Simulation summary

Within r2SCAN+rVV10, Sb3AsTe6 [Cm] is found to have a shear modulus of 20 GPa and a Young's modulus of 49 GPa.
Within r2SCAN, Mg2WPd9 [P4/mmm] is found to have a shear modulus of 66 GPa and a Young's modulus of 175 GPa.
Within r2SCAN, orthorhombic Pu2In3Bi3 [Pmmm] is found to have a shear modulus of 21 GPa and a Young's modulus of 55 GPa.
hexagonal BaSr2In6O12 [P-6] was studied in r2SCAN, where its shear modulus equals 65 GPa and its Young's modulus equals 168 GPa.
Sc5Hf3N8 [R-3m] was studied in PBEsol, where its shear modulus equals 184 GPa and its Young's modulus equals 438 GPa.
Within r2SCAN, ε-Cu3Sn [Cmcm] is found to have a shear modulus of 47 GPa and a Young's modulus of 126 GPa. As measured, Cu3Sn (Pmmn) has a shear modulus of 46.7 GPa (ultrasonic pulse-echo) and a Young's modulus of 123.2 GPa (ultrasonic pulse-echo).
Within r2SCAN, Sc2NiGe [P21/m] is found to have a shear modulus of 56 GPa and a Young's modulus of 142 GPa.
Within r2SCAN, orthorhombic Ag4In [Pnma] is found to have a shear modulus of 20 GPa and a Young's modulus of 56 GPa.
Within r2SCAN, CuHg2AlTe4 [I-4] is found to have a shear modulus of 19 GPa and a Young's modulus of 51 GPa.
Within r2SCAN, orthorhombic Fe2Ni5Ga [Fmmm] is found to have a shear modulus of 84 GPa and a Young's modulus of 220 GPa.
Within r2SCAN, orthorhombic Ti3Cu4Al2 [Cmcm] is found to have a shear modulus of 79 GPa and a Young's modulus of 198 GPa.
monoclinic Cu2InAlTe2Se2 [C2] was studied in r2SCAN+rVV10, where its shear modulus equals 25 GPa and its Young's modulus equals 65 GPa.
Within r2SCAN, cubic Zr4Fe2N [Fd-3m] is found to have a shear modulus of 70 GPa and a Young's modulus of 178 GPa.
TaBeZn [Imma] was studied in r2SCAN, where its shear modulus equals 125 GPa and its Young's modulus equals 304 GPa.
monoclinic Co(HCO2)2·2H2O [P2_1/c] was studied in r2SCAN+U, where its shear modulus equals 13 GPa and its Young's modulus equals 35 GPa.
Within r2SCAN+rVV10, rhombohedral K2TiTeO6 [R3] is found to have a shear modulus of 37 GPa and a Young's modulus of 98 GPa.
Within r2SCAN, MgPd5S [P4/mmm] is found to have a shear modulus of 50 GPa and a Young's modulus of 134 GPa.
Sr4PdZn3 [Pmm2] was studied in r2SCAN, where its shear modulus equals 13 GPa and its Young's modulus equals 33 GPa.
monoclinic Sc16Co24Ir7Pd [C2/m] was studied in r2SCAN, where its shear modulus equals 58 GPa and its Young's modulus equals 155 GPa.
Within r2SCAN+D4, 1T-PtS2 [P-3m1] is found to have a shear modulus of 33 GPa and a Young's modulus of 80 GPa.
Within r2SCAN, cubic Ni3Ga7 [Im-3m] is found to have a shear modulus of 64 GPa and a Young's modulus of 163 GPa.
Si2ON2 [Cmc21] was studied in r2SCAN+rVV10, where its shear modulus equals 101 GPa and its Young's modulus equals 239 GPa. As measured, it has a shear modulus of 92 GPa (ceramic, hot-pressed) and a Young's modulus of 220 GPa (ceramic, hot-pressed).
tetragonal Nb5Se2 [I4/mmm] was studied in r2SCAN+rVV10, where its shear modulus equals 29 GPa and its Young's modulus equals 78 GPa.
Ba2O(SO4) [C2/m] was studied in r2SCAN, where its shear modulus equals 14 GPa and its Young's modulus equals 37 GPa.
Within r2SCAN+rVV10, monoclinic Ba3Ag2S4 [C2/m] is found to have a shear modulus of 24 GPa and a Young's modulus of 63 GPa.
monoclinic Bi2SbS4Br [C2/m] was studied in r2SCAN+rVV10, where its shear modulus equals 29 GPa and its Young's modulus equals 72 GPa.
tetragonal La2Y2O [P4/mmm] was studied in r2SCAN, where its shear modulus equals 37 GPa and its Young's modulus equals 91 GPa.
tetragonal Ta2RhH2 [I4/mmm] was studied in r2SCAN, where its shear modulus equals 92 GPa and its Young's modulus equals 243 GPa.
Within r2SCAN, orthorhombic Ca5Nb5O17 [Pnnm] is found to have a shear modulus of 65 GPa and a Young's modulus of 166 GPa.
Within r2SCAN+U, mawbyite (PbFe2(AsO4)2(OH)2) is found to have a shear modulus of 46 GPa and a Young's modulus of 120 GPa.
orthorhombic C2O2N2Br2 [P2_12_12_1] was studied in r2SCAN+rVV10, where its shear modulus equals 5 GPa and its Young's modulus equals 13 GPa.
triclinic Ba16Co15VO48 [P-1] was studied in r2SCAN+U, where its shear modulus equals 25 GPa and its Young's modulus equals 68 GPa.